Simulation summary

As measured, GaAl2N3 (alloy, P63mc) has a band gap of 4.87 eV (film, optical transmittance and reflectance). At the GW (G₀W₀@LDA) level, GaAl2N3 (space group P3m1) shows a theoretical band gap of 4.4 eV.